DFT results

Formula  Space group  Case  Method  Remark  Result  measured
boron monoselenide (BSe)  R-3m, no. 166  +2% equibiaxial strain in (0001), other strain components zero  Hartree-Fock  -  theoretical minimum vertical band gap 10.36 eV  -
AgHSe  Aem2  +3% biaxial strain in the (100) plane, other dimensions held  r2SCAN+rVV10  -  theoretical minimum vertical band gap 2.111 eV  -
K2Li2Se4Ti  C222, no. 21  -  B3LYP  -  theoretical minimum vertical band gap 3.076 eV  -
AlC2O6Rb  R-3, no. 148  in the unit cell of KAlC2O6  DD-r2SCANH  -  theoretical minimum vertical band gap 9.243 eV  -
MgSeTe2Zn2  Imm2, no. 44  -  TASK  -  theoretical minimum vertical band gap 3.182 eV  -
Cd6SSe4Te  Cm, no. 8  -  LDA  doubtful: the gap is so narrow that the bands may be crossed or inverted  theoretical minimum vertical band gap 0.099 eV  -
Hg2Se3TeZn2  Cm, no. 8  +2.4% equibiaxial strain in (001), other strain components zero  r²SCAN  doubtful: the gap is so narrow that the bands may be crossed or inverted  theoretical minimum vertical band gap 0.118 eV  -
In5GaAl2O12  P1  +2% biaxial strain in the (100) plane  DD-r2SCANH  -  theoretical minimum vertical band gap 4.580 eV  -
Pb4Se5Sn  R-3m, no. 166  -  HSE  -  theoretical minimum vertical band gap 0.531 eV  -
MgO6Sc2Zr  R3, no. 146  -  r²SCAN  -  theoretical minimum vertical band gap 4.966 eV  -
CdMg2O4Zn  I-42m, no. 121  (001) biaxial strain, ε = +2.4%  r2SCAN+D3(BJ)  -  theoretical minimum vertical band gap 1.944 eV  -
HgSTeZn  I212121, no. 24  -0.75% strain applied along the [001] axis  HSE  -  theoretical minimum vertical band gap 1.207 eV  -
B6NP5  P3m1, no. 156  -  sX-LDA  -  theoretical minimum vertical band gap 1.400 eV  -
Ba2Br3H3O3Sr  R3, no. 146  +1% strain applied along the [11-20] axis  HSE  -  theoretical minimum vertical band gap 5.493 eV  -
CaTe  Pm-3m  at 1.5 GPa  r2SCAN+rVV10  doubtful: the gap is so narrow that the bands may be crossed or inverted  theoretical minimum vertical band gap 0.096 eV  -
Pt2Rb4S2SeTe  Cm, no. 8  -  HSE  -  theoretical minimum vertical band gap 2.530 eV; hole effective mass mh* harmonically averaged over directions 0.953 mₑ  -
CaHOF  R3m  -0.8% biaxial strain in the (0001) plane  optB88-vdW  -  theoretical minimum vertical band gap 4.944 eV  -
Cd2Mg2Se3Te  Cm, no. 8  -  HSE  -  theoretical minimum vertical band gap 0.712 eV  -
B2GaInP4  Amm2, no. 38  -  HSE  doubtful  theoretical minimum vertical band gap 1.103 eV  -
CsKMg4P4Rb2  I4mm, no. 107  +2% equibiaxial strain in (100), other strain components zero  HSE  -  theoretical minimum vertical band gap 2.110 eV  -
anhydrite (anhydrous calcium sulfate)  Cmcm, no. 63  -1.6% strain applied along the [100] axis  LDA  -  theoretical minimum vertical band gap 6.674 eV  -
Si2GeSn  Fmm2  at 3 GPa  vdW-DF  doubtful: the gap is so narrow that the bands may be crossed or inverted  theoretical minimum vertical band gap 0.285 eV  -
zinc monoxide (ZnO)  P3m1, no. 156  -  r²SCAN  -  theoretical minimum vertical band gap 1.165 eV  ZnO (P63mc): band gap = 3.37 eV (powder, 10 K, photoluminescence)
FrRbAg2Te2  P-3m1  -  HISS  -  theoretical minimum vertical band gap 1.537 eV; hole effective mass mh* harmonically averaged over directions 0.229 mₑ; modulus of rigidity (Hill average) 14.50 GPa; isotropic Young's modulus in the Voigt–Reuss–Hill (VRH) scheme 36.35 GPa; elastic stiffness coefficient c11 61.33 GPa; elastic stiffness coefficient c12 25.14 GPa  -
Al2Au2SSe3  C2, no. 5  -  r²SCAN  -  theoretical minimum vertical band gap 2.560 eV  -
Mg2PbSe4Zn  Pm, no. 6  in the unit cell of PbCd2ZnSe4  HSE  -  theoretical minimum vertical band gap 2.297 eV  -
MgO2Zn  Pmmn, no. 59  +3% equibiaxial strain in (100), other strain components zero  MN12-SX  -  theoretical minimum vertical band gap 4.375 eV  MgO2Zn (alloy, P63mc): band gap = 4.5 eV (film)
BaBiO6SrTa  Cm, no. 8  -  evGW0@PBEsol  -  theoretical minimum vertical band gap 3.778 eV  -
PScSe3  P21/m, no. 11  -  r2SCAN0  -  theoretical minimum vertical band gap 1.510 eV  -
Al3Ga2InN6  Cm, no. 8  -  r²SCAN  -  theoretical minimum vertical band gap 2.934 eV  -
Mg2GeO4  Fd-3m  -  HSE  -  theoretical minimum vertical band gap 5.253 eV  Mg2GeO4 (spinel, Fd-3m): optical gap = 5.1 eV (film, spectroscopic ellipsometry)
BaSc2Se5Zn  I4/mcm, no. 140  -  HISS  -  theoretical minimum vertical band gap 1.105 eV  -